Simulation summary

Experimentally, SrFe12O19 (P63/mmc) has a = 5.864, c = 23.03 Å (M-type hexagonal ferrite). SrFe12O19 in P63/mmc was studied in RPBE, where its lattice constant a equals 5.933 Å and its lattice constant c equals 23.461 Å.
In the lab, YPtSb (F-43m) shows a = 6.538 Å (MgAgAs type). Within BLYP, yttrium platinum antimonide in F-43m, #216 is found to have a lattice constant a of 6.739 Å.
When SrC2 (I4/mmm) is measured, a = 4.11 Å. tetragonal strontium dicarbide in I4/mmm, #139 was studied in revPBE+D3, where its lattice constant a equals 4.090 Å and its lattice constant c equals 6.777 Å.
As measured, Ba3Zr2S7 (P42/mnm) has a = 7.079, c = 25.437 Å (n=2 Ruddlesden-Popper, with octahedral rotation, single crystal, single-crystal X-ray diffraction). Ba3Zr2S7 in P42/mnm was studied in r²SCAN, where its lattice constant a equals 7.126 Å and its lattice constant c equals 25.462 Å.
When YH2 (Fm-3m) is measured, a = 5.205 Å. Within revPBE+D3, δ-yttrium(II) hydride in Fm-3m, #225 is found to have a lattice constant a of 5.132 Å.
Experimentally, BeO (P63mc) has a = 2.69, c = 4.39 Å (wurtzite, 293 K). Within GGA-PBE, wurtzite BeO in P63mc is found to have a lattice constant a of 2.712 Å and a lattice constant c of 4.404 Å.
When Li2TiGeO5 (P4/nmm) is measured, a = 6.611, c = 4.437 Å (X-ray powder diffraction). natisite-type Li2TiGeO5 was studied in r2SCANh, where its lattice constant a equals 6.584 Å and its lattice constant c equals 4.422 Å.
As measured, CaB6 (Pm-3m) has a = 4.15 Å (CaB6 type (D21)). Within AM05, calcium boride in Pm-3m, #221 is found to have a lattice constant a of 4.128 Å.
When CsPb2Br5 (I4/mcm) is measured, a = 8.48, c = 15.25 Å (body-centered tetragonal, 300 K). Within BLYP, tetragonal CsPb2Br5 in I4/mcm, #140 is found to have a lattice constant a of 8.919 Å and a lattice constant c of 16.772 Å.
Experiment gives YbAl2 (Fd-3m) a = 7.884 Å (powder XRD). Within GGA-PBEsol, cubic Laves phase ytterbium dialuminide is found to have a lattice constant a of 7.788 Å.
In the lab, Hf2Cu (I4/mmm) shows a = 3.17, c = 11.133 Å (MoSi2 type). MoSi2-type Hf2Cu in I4/mmm, #139 was studied in rev-vdW-DF2, where its lattice constant a equals 3.157 Å and its lattice constant c equals 11.065 Å.
In experiments on Ag (Fm-3m), a = 4.08 Å. fcc elemental silver was studied in r2SCAN0, where its lattice constant a equals 4.117 Å.
As measured, VIr (Cmmm) has a = 5.791, b = 6.756, c = 2.796 Å (diffraction, on the paper's own axes). alpha-VIr in Cmmm, #65 was studied in HSE, where its lattice constant a equals 5.722 Å, its lattice constant b equals 6.732 Å and its lattice constant c equals 2.820 Å.
osmium digermanide in C2/m, #12 was studied in GGA-PBEsol, where its lattice constant a equals 8.998 Å, its lattice constant b equals 3.091 Å, its lattice constant c equals 7.665 Å and its cell angle β equals 119.12 degrees.
When TiH2 (Fm-3m) is measured, a = 4.432 Å (diffraction). Within HSEsol, δ-TiH2 in Fm-3m is found to have a lattice constant a of 4.350 Å.
As measured, Pt5Se4 (P21/c) has a = 6.584, b = 4.602, c = 11.1 Å (single crystal, X-ray diffraction, on the paper's own axes). luberoite (Pt5Se4) was studied in PBE+D3, where its lattice constant a equals 6.618 Å, its lattice constant b equals 4.620 Å, its lattice constant c equals 11.135 Å and its cell angle β equals 101.48 degrees.